{"compound": "Sn3Cu2AgS8", "space_group": "R-3m", "system": "on the lattice of Ti3Cu2AgS8", "method": "MS-B86bl", "D(E) averaged from about 0.4 eV below to about 0.4 eV above E_F [states/eV per atom]": 0.280}
{"compound": "monoclinic BHfZr", "space_group": "#10", "system": "ε_biax = +1.6% in the (001) plane", "method": "r2SCAN meta-GGA", "D(E) averaged from about 0.4 eV below to about 0.4 eV above E_F [states/eV per atom]": 0.561, "energy relative to the unstrained structure [meV per atom]": 8.241, "mean in-plane stress σ_∥ (positive = tensile) [GPa]": 4.890}
{"compound": "Ti4CoCu8Al3", "space_group": "P4/mmm", "system": "+1.6% biaxial strain in the (001) plane, other dimensions held", "method": "DFT (PBEsol)", "D(E) averaged from about 0.4 eV below to about 0.4 eV above E_F [states/eV per atom]": 0.766, "spin polarisation of the electronic states near the Fermi level [%]": -8.23, "largest atomic spin magnetic moment [μ_B]": 1.321, "energy relative to the unstrained structure [meV per atom]": 5.801, "mean in-plane stress σ_∥ (positive = tensile) [GPa]": 4.319}
{"compound": "cubic Ag₃LaO₄", "space_group": "#223", "method": "AM05", "D(E) averaged from about 0.4 eV below to about 0.4 eV above E_F [states/eV per atom]": 0.336}
{"compound": "rhombohedral HfSnTe₆Zr", "space_group": "#148", "method": "r2SCAN+D3(BJ)", "D(E) averaged from about 0.4 eV below to about 0.4 eV above E_F [states/eV per atom]": 0.382}
{"compound": "rhombohedral AgAl₄Co₂", "space_group": "#166", "system": "alternating spin-up and spin-down (112̄0) planes", "method": "DFT (PBEsol)", "D(E) averaged from about 0.4 eV below to about 0.4 eV above E_F [states/eV per atom]": 0.662, "largest atomic spin magnetic moment [μ_B]": 0.099, "E − E(FM start) [meV per Co atom]": 13.49}
{"compound": "orthorhombic ordered Hf₀.₅Zr₀.₅V₃Ge₂", "space_group": "#38", "system": "at the lattice parameters of HfZrTi₆Ge₄", "method": "optB88-vdW", "D(E) averaged from about 0.4 eV below to about 0.4 eV above E_F [states/eV per atom]": 0.681}
{"compound": "rhombohedral PdPt₃Se₈", "space_group": "#166", "system": "+3.6% shear deformation between [112̄0] and [0001]", "method": "rev-vdW-DF2", "D(E) averaged from about 0.4 eV below to about 0.4 eV above E_F [states/eV per atom]": 0.215, "energy relative to the unstrained structure [meV per atom]": 0.434, "stress in shear [GPa]": 0.170}
{"compound": "rhombohedral Ir₂Np", "space_group": "#166", "method": "SCAN+rVV10", "D(E) averaged from about 0.4 eV below to about 0.4 eV above E_F [states/eV per atom]": 2.108, "largest atomic spin magnetic moment [μ_B]": 3.438, "measured": "Ir2Np (Fd-3m): ordered moment 0.6 μB (polycrystal, for Np, 237Np Mössbauer hyperfine field)"}
{"compound": "Ni2Pd4Cu3Sn3", "space_group": "P3m1", "method": "SCAN", "D(E) averaged from about 0.4 eV below to about 0.4 eV above E_F [states/eV per atom]": 0.463}
{"compound": "rhombohedral Fe₁₇La₂", "space_group": "#166", "method": "r2SCAN meta-GGA", "D(E) averaged from about 0.4 eV below to about 0.4 eV above E_F [states/eV per atom]": 0.682, "spin polarisation of the electronic states near the Fermi level [%]": -56.11, "largest atomic spin magnetic moment [μ_B]": 2.724}
{"compound": "CO2", "space_group": "Fm-3m", "system": "at 6 GPa", "method": "DFT-LDA", "D(E) averaged from about 0.4 eV below to about 0.4 eV above E_F [states/eV per atom]": 0.603}
{"compound": "tetragonal AuIn₃N₄Sr₄", "space_group": "#107", "system": "ε_biax = +1.5% in the (001) plane, all other strains zero", "method": "HSE06 hybrid DFT", "D(E) averaged from about 0.4 eV below to about 0.4 eV above E_F [states/eV per atom]": 0.202}
{"compound": "MnNi5Al", "space_group": "P4/mmm", "method": "TM", "remark": "not the ground state", "D(E) averaged from about 0.4 eV below to about 0.4 eV above E_F [states/eV per atom]": 1.040, "largest atomic spin magnetic moment [μ_B]": 2.919}
{"compound": "orthorhombic Ge₂Hf₂Ni₄Si₂Zr", "space_group": "#71", "method": "HSE06 hybrid DFT", "D(E) averaged from about 0.4 eV below to about 0.4 eV above E_F [states/eV per atom]": 0.253}
{"compound": "rhombohedral Ca₃NiO₆V", "space_group": "#167", "method": "mTASK", "D(E) averaged from about 0.4 eV below to about 0.4 eV above E_F [states/eV per atom]": 0.235, "spin polarisation of the electronic states near the Fermi level [%]": 99.41, "largest atomic spin magnetic moment [μ_B]": 1.677}
{"compound": "triclinic Au₂PbSn₃Sr₃", "space_group": "#1", "system": "P1-ordered, unlike-pair fraction 50%", "method": "r2SCAN meta-GGA", "remark": "doubtful: this method may have relaxed the cell to another structure than the given one", "D(E) averaged from about 0.4 eV below to about 0.4 eV above E_F [states/eV per atom]": 0.413, "total energy with respect to the Cm configuration with 33% unlike-atom pairs [meV per atom]": -5.950}
{"compound": "rhombohedral La₃Pd₈Y₃", "space_group": "#146", "method": "r2SCAN meta-GGA", "D(E) averaged from about 0.4 eV below to about 0.4 eV above E_F [states/eV per atom]": 0.532}
{"compound": "tetragonal AuPb₃Pd₁₂", "space_group": "#123", "method": "WC", "D(E) averaged from about 0.4 eV below to about 0.4 eV above E_F [states/eV per atom]": 0.770}
{"compound": "trigonal S₂Se₂Te₂Ti₂W", "space_group": "#156", "method": "r2SCAN meta-GGA", "D(E) averaged from about 0.4 eV below to about 0.4 eV above E_F [states/eV per atom]": 0.464}
{"compound": "Hf6PtSn", "space_group": "P-3", "method": "DFT (PBEsol)", "D(E) averaged from about 0.4 eV below to about 0.4 eV above E_F [states/eV per atom]": 0.832, "relative energy vs. Pm3̄ ordering [meV per atom]": -31.06}
{"compound": "orthorhombic AgBa₄CuSi₆", "space_group": "#42", "method": "HSE06 hybrid DFT", "D(E) averaged from about 0.4 eV below to about 0.4 eV above E_F [states/eV per atom]": 0.211}
{"compound": "orthorhombic O₅Sb₂", "space_group": "#55", "method": "WC", "D(E) averaged from about 0.4 eV below to about 0.4 eV above E_F [states/eV per atom]": 0.105}
{"compound": "Y6CuAuAl4", "space_group": "I4/mmm", "method": "r2SCAN meta-GGA", "D(E) averaged from about 0.4 eV below to about 0.4 eV above E_F [states/eV per atom]": 0.554, "G_Hill [GPa]": 34.42, "Hill Young's modulus E_H [GPa]": 88.76, "c11 [GPa]": 125.8, "c12 [GPa]": 20.17, "c13 [GPa]": 63.03}
{"compound": "Ta4CoNi3Si4", "space_group": "Pmm2", "method": "r2SCAN meta-GGA", "D(E) averaged from about 0.4 eV below to about 0.4 eV above E_F [states/eV per atom]": 0.391}
{"compound": "rhombohedral Ge₃Sc₂Se₃Te₃", "space_group": "#160", "system": "at 1 gigapascals", "method": "DFT-LDA", "D(E) averaged from about 0.4 eV below to about 0.4 eV above E_F [states/eV per atom]": 0.238}
{"compound": "tetragonal K₃NiO₂", "space_group": "#136", "method": "MGGAC", "remark": "doubtful: the average over energy may be far from the value at the Fermi level itself, and can even change the other way", "D(E) averaged from about 0.4 eV below to about 0.4 eV above E_F [states/eV per atom]": 0.468}
{"compound": "PtAsS", "space_group": "P213", "system": "on the lattice of PtSbS", "method": "WC", "D(E) averaged from about 0.4 eV below to about 0.4 eV above E_F [states/eV per atom]": 0.485}
{"compound": "Zr5NbC5", "space_group": "C2/m", "system": "+0.75% uniaxial strain along [001]", "method": "DFT (PBEsol)", "D(E) averaged from about 0.4 eV below to about 0.4 eV above E_F [states/eV per atom]": 0.334, "energy relative to the unstrained structure [meV per atom]": 0.824, "uniaxial stress σ (positive in tension) [GPa]": 2.614}
{"compound": "hexagonal Se₈Ti₃W", "space_group": "#187", "method": "r2SCAN+D3(BJ)", "D(E) averaged from about 0.4 eV below to about 0.4 eV above E_F [states/eV per atom]": 0.334}
{"compound": "cubic Cu₇LaO₁₂", "space_group": "#204", "method": "DFT-LDA", "D(E) averaged from about 0.4 eV below to about 0.4 eV above E_F [states/eV per atom]": 0.453}
{"compound": "trigonal GeSn₁₁", "space_group": "#157", "method": "SCAN", "D(E) averaged from about 0.4 eV below to about 0.4 eV above E_F [states/eV per atom]": 0.089}